r²SCAN run on Lu3Pt2 [#148] finished: V/N = 23 Å³/atom
r²SCAN run on BaLaZnRuO6 [#1] finished: V/N = 13 Å³/atom
r²SCAN run on Y5Mo2O12 [#12] finished: V/N = 13 Å³/atom [measured: volume = 13.10 Å³/atom (diffraction)]
HSE06 run on lithium aluminate [#122] finished: V/N = 10 Å³/atom [measured: LiAlO2 (P41212): volume = 10.43 Å³/atom (345 K, diffraction)]
r²SCAN run on YbNiC2 [Cc], no spin finished: V/N = 12 Å³/atom
r²SCAN run on RhIrIn2 [P4/mmm] finished: V/N = 17 Å³/atom
r²SCAN run on Gd4Ag15In5 [R3m] finished: V/N = 20 Å³/atom
r²SCAN run on LuScCo6B4 [P6/mmm] finished: V/N = 10 Å³/atom